DFT results

With GGA-PBEsol, we obtain for CuZr in Pm-3m (+1.6% uniaxial strain along [110]) a mean density of states in a window of roughly ±0.2 eV centred on EF of 1.339 states/eV per atom, an average Fermi velocity of 3.068 10⁵ m/s, a degree of spin polarisation around EF of -1.69 %, a largest atomic spin magnetic moment of 0.055 μB and a strain energy per atom of 1.113 meV atom⁻¹.
With GGA-PBE, we obtain for GaAl2B2N5 in R3m (-3.6% uniaxial strain along [0001]) an average strain perpendicular to the loading direction of 0.699 %.
Calculations on an isolated sheet of InGaTe2 with PBEsol+D3 yield a hole conductivity effective mass (directional harmonic mean) of 2.356 m_0.
Calculations on ZrHfN2 in P4/mmm, no. 123 (same cell size and shape as ZrTiN2) with GGA-PBE yield an incompressibility of 357 GPa.
Calculations on alpha-Ti with r²SCAN yield a mean density of states in a window of roughly ±0.2 eV centred on EF of 0.897 states/eV per atom and an average Fermi velocity of 3.173 10⁵ m/s.
With PBE+D3(BJ), we obtain for 2H-TaS2 a mean density of states in a window of roughly ±0.2 eV centred on EF of 0.752 states/eV per atom.
With PET-MAD-S 1.6 (machine-learned potential), we obtain for Na2In2GeS6 in Cc (+0.8% uniaxial strain along [001]) a volume of 25.7 A^3/atom. In the lab, unstrained Na2In2GeS6 (Cc) shows a volume of 25.07 Å³/atom (293 K, diffraction).
With AM05, we obtain for Bi2RuFeO6 in Pmm2 (remark: doubtful: it includes the strain energy of another functional's geometry) a formation energy of -0.98 eV/atom.
Calculations on SnGeSSe3 in Pm, no. 6 with PBE+D3(BJ) yield a smallest first-neighbour distance of germanium of 2.473 angstrom and a longest Ge bond length in the first coordination shell of 2.613 angstrom.
Calculations on TaWS2Se2 in P-6m2, no. 187 with optB88-vdW yield a mean density of states in a window of roughly ±0.2 eV centred on EF of 0.450 states/eV per atom.
Calculations on Mg4ZnCdO6 in Pm, no. 6 (-1% equibiaxial strain in (001)) with GGA-PBEsol yield a calculated direct band gap of 2.471 eV.
With mBJ, we obtain for ScBiO3 in Cm, no. 8 a calculated direct band gap of 3.497 eV.
Calculations on TaNbAsP in Imm2 (-0.8% uniaxial strain along [010]) with r²SCAN yield a mean density of states in a window of roughly ±0.2 eV centred on EF of 0.129 states/eV per atom, a strain energy per atom of 0.757 meV atom⁻¹ and a uniaxial stress σ (positive in tension) of -1.809 GPa.
Calculations on TaNbO5 in Cmcm, no. 63 with GGA-PBE (remark: doubtful) yield a hole conductivity effective mass (directional harmonic mean) of 1.519 m_0.
With optB88-vdW, we obtain for thiospinel ZnCr2S4 a largest atomic spin magnetic moment of 2.870 μB.
Calculations on cubic HfO2 with GGA-PBEsol yield an average electron effective mass of 0.76 m_0.
With optB88-vdW, we obtain for AsSbSe2Te in R3m a volume of 27.3 A^3/atom.
With PBE+D3(BJ), we obtain for WMoS3Se in P3m1, no. 156 (-1% equibiaxial strain in (0001)) (remark: doubtful) an average electron effective mass of 0.52 m_0.
With WC, we obtain for Zn2SSe in P-4m2, no. 115 (+1.5% equibiaxial strain in (100)) a calculated VBM–CBM gap of 1.33 eV.
With LDA (VWN), we obtain for Hg2ClI in I4mm, no. 107 (ε_[110] = +1%, uniaxial) a calculated VBM–CBM gap of 1.64 eV.
With r²SCAN, we obtain for Ga2In3AlN6 in Amm2, no. 38 a hole conductivity effective mass (directional harmonic mean) of 0.539 m_0.
With GGA-PBEsol, we obtain for NaNO2 in Imm2 (+0.8% uniaxial strain along [001]) a longest O bond length in the first coordination shell of 1.267 angstrom and an average strain perpendicular to the loading direction of -0.152 %.
Calculations on cubic perovskite LaTiO3 with GGA-PBEsol yield a mean density of states in a window of roughly ±0.2 eV centred on EF of 0.395 states/eV per atom.
With SevenNet-l3i5+D3(BJ) (machine-learned potential), we obtain for Ga2CS in R3m, no. 160 an incompressibility of 107 GPa.